{"formula": "cubic Ru (ruthenium)", "sg": "Fm-3m, cubic", "xc": "AM05", "computed energy gap [eV]": 0.00, "expt.": "Ru (phase not stated): band gap = 0 eV (a metal, no gap)"}
{"formula": "trigonal SrZn2N2", "sg": "P-3m1, trigonal", "xc": "GW (G0W0@PBE)", "computed energy gap [eV]": 0.73, "expt.": "band gap = 1.6 eV (powder)"}
{"formula": "tetragonal Ga2AlAs3", "sg": "I-4m2, tetragonal", "xc": "DFT (LDA)", "computed energy gap [eV]": 0.91}
{"formula": "Pt2SeTe3", "sg": "Pm", "xc": "RPBE", "computed energy gap [eV]": 0.00}
{"formula": "tetragonal Cs2NaSbCl6", "sg": "P4/mmm, tetragonal", "case": "ordering with P4/mmm symmetry, 67% of pairs unlike", "xc": "HSEsol", "computed energy gap [eV]": 1.74}
{"formula": "tetragonal Ba2TiSnO6", "sg": "P4/mmm, tetragonal", "xc": "HSEsol", "computed energy gap [eV]": 3.27}
{"formula": "orthorhombic ordered Sr0.5Ca0.5TiO3", "sg": "Cmmm, orthorhombic", "case": "in the SrCaZr2O6 lattice", "xc": "hybrid DFT (HSE06)", "computed energy gap [eV]": 2.97}
{"formula": "trigonal Ge2SbInS5", "sg": "P3m1, trigonal", "xc": "DFT (LDA)", "computed energy gap [eV]": 0.66}
{"formula": "hexagonal NiMoP2", "sg": "P63/mmc, hexagonal", "case": "+2.4% [0001] uniaxial strain", "xc": "DFT (r2SCAN)", "computed energy gap [eV]": 0.00}
{"formula": "sigma-nickel pyrophosphate", "sg": "P21/c, monoclinic", "case": "+2% equibiaxial strain in (001), other strain components zero", "xc": "DFT-PBEsol", "remark": "not the ground state; doubtful", "computed energy gap [eV]": 0.90}
{"formula": "rhombohedral ordered Cd0.5Zn0.5Se0.5Te0.5", "sg": "R3m, rhombohedral", "xc": "DFT-PBEsol", "computed energy gap [eV]": 0.52}
{"formula": "rhombohedral Li2TaAsO6", "sg": "R-3, rhombohedral", "xc": "DFT (LDA)", "computed energy gap [eV]": 2.55}